Computed values

- cubic perovskite CsPbF3, biaxially strained by +0.75% in the (001) plane: PBE+D3 volume per atom 23 Å³ per atom [measured: unstrained CsPbF3 (Pm-3m): volume 22.12 Å³/atom (diffraction)]
- trigonal Te (space group P3_121): PBE+D4 volume per atom 32 Å³ per atom [measured: volume 34.00 Å³/atom (diffraction)]